DFT results

crystal  symmetry  case  functional  remark  result  observed
ordered AlP<sub>0.5</sub>As<sub>0.5</sub>  Pmc2<sub>1</sub>  -  r²SCAN  -  longest distance from P to its first shell of neighbours 2.383 Å  -
AgAlHg<sub>2</sub>O<sub>4</sub>  I-42m  -  r²SCAN  -  density 8.313 g/cm³; mean distance to the nearest neighbour 1.968 Å; lattice constant a 5.186 Å; lattice constant c 8.914 Å; mean distance from the Hg site to its 4 nearest neighbours 2.252 Å  -
HO<sub>2</sub>PbV  P4/mmm  on the lattice of BaVO2H  HSE  doubtful  calculated band gap 1.02 eV  -
L12 zirconium trialuminide  Pm-3m  -  r²SCAN-L  -  density of states within about 0.2 eV of the Fermi level 0.461 states/eV per atom; mean Fermi velocity 7.077 10⁵ m/s  -
GaAl2P3  C222  -  WC  -  formation energy -0.53 eV per atom  -
Co<sub>2</sub>Nb  Fd-3m  -  HSE  -  calculated band gap 0.00 eV  band gap = 0 eV (MgCu2 type, a metal, no gap)
BrCl<sub>3</sub>HgK<sub>2</sub>  Cm  -  HSE  -  calculated band gap 3.49 eV  -
GePV  I4mm  -  PET-OMAD-S (machine-learned potential)  -  volume 13.1 Å³ per atom  -
CdS<sub>2</sub>Sn  C2/m  -1.2% biaxial strain in the (001) plane  GW (G0W0 from r²SCAN)  -  calculated smallest direct gap 1.173 eV  -
CsKH2I4  I422  at 0.5 GPa  GGA-PBEsol  without LO-TO splitting  highest zone-center phonon frequency 921 cm⁻¹  -
Cd<sub>2</sub>Hg<sub>2</sub>S<sub>5</sub>Zn  Cm  -  GGA-PBEsol  -  transverse speed of sound in a polycrystal 1.795 km/s; elastic Debye temperature 209.5 K  -
AlB2P3  P3m1  +1.5% uniaxial strain along [0001], other dimensions held  OFR2  -  energy relative to the unstrained cell 2.954 meV/atom; uniaxial stress, positive in tension 4.591 GPa  -
AuGaNiSr  R3m  -  GGA-PBEsol  -  elastic Debye temperature 222.6 K  -
Cd<sub>3</sub>S<sub>2</sub>Se<sub>2</sub>Sn  R3m  -  HISS  doubtful  calculated band gap 0.45 eV  -
AuGaS2  I-42d  -  HSE  -  formation energy -0.45 eV per atom  -
GeYZn<sub>2</sub>  P4/mmm  -  SCAN+rVV10  -  formation energy -0.45 eV per atom  -
S<sub>2</sub>Se<sub>4</sub>V<sub>3</sub>  P-3m1  -  rVV10  -  density of states within about 0.2 eV of the Fermi level 0.504 states/eV per atom; spin polarisation near the Fermi level 7.01 %; largest spin moment on one atom 0.856 μB  -
AlB<sub>2</sub>N<sub>3</sub>  P3m1  +2% biaxial strain in the (11-20) plane, other dimensions held  HSE  -  calculated band gap 4.37 eV  -
AsBrMgSe<sub>2</sub>  C2/m  on the lattice of MgSbSe2Br  r²SCAN  -  mean distance to the nearest neighbour 2.542 Å; mean distance from the As site to its 5 nearest neighbours 2.767 Å  -
Pt<sub>2</sub>Si<sub>2</sub>Zn  C2/m  -  r²SCAN+SOC  -  formation energy -0.52 eV per atom  -
Ac<sub>2</sub>Lu<sub>2</sub>STe<sub>5</sub>  Cm  -1.6% biaxial strain in the (010) plane  r²SCAN  -  lattice constant a 13.74 Å; lattice constant b 4.352 Å; lattice constant c 10.80 Å; density 7.582 g/cm³; mean distance to the nearest neighbour 2.980 Å; shortest distance from Te to its first shell of neighbours 2.895 Å  -
Al<sub>3</sub>PdSr  I4mm  +1.12% shear strain between [001] and [110]  r²SCAN  -  lowest optical phonon at the zone centre (negative if imaginary) 105.9 cm⁻¹  -
MoRuTi<sub>2</sub>  Fm-3m  -  vdW-DF3-opt1  -  density of states within about 0.2 eV of the Fermi level 0.957 states/eV per atom; mean Fermi velocity 4.806 10⁵ m/s  -
TiAl2Si  Cmcm  -  PET-MAD-S 1.6 (machine-learned potential)  -  lowest optical phonon at the zone centre (negative if imaginary) 100.4 cm⁻¹  -
indium oxide (In<sub>2</sub>O<sub>3</sub>)  C2/m  -  GGA-PBEsol  -  volume 12.2 Å³ per atom  In2O3 (R-3c): volume = 12.61 Å³/atom (diffraction)
GeIn<sub>2</sub>Te<sub>4</sub>  R-3m  -  rVV10  -  lowest optical phonon at the zone centre (negative if imaginary) -56.92 cm⁻¹  -
RhAs  P63/mmc  -  HISS  -  volume 15.7 Å³ per atom  RhAs (Pnma): volume = 15.09 Å³/atom (diffraction)
CsNa<sub>2</sub>NbO<sub>4</sub>  I-42m  -  HISS  -  calculated band gap 6.28 eV  -
SrCa4CdTe6  C2/m, no. 12  -  r²SCAN  -  formation energy -1.66 eV per atom  -
Ba<sub>2</sub>CaMgSe<sub>6</sub>Zn<sub>2</sub>  C2/m  -  rev-vdW-DF2  -  mean electron effective mass 0.42 electron masses  -
Ga<sub>2</sub>InP<sub>3</sub>  Pmm2  -  r²SCAN  -  volume 22.0 Å³ per atom  -
Cl<sub>4</sub>CuGa  I-4  -1% biaxial strain in the (001) plane  r²SCAN  -  energy relative to the unstrained cell 0.157 meV/atom; mean in-plane stress, positive in tension -0.093 GPa  -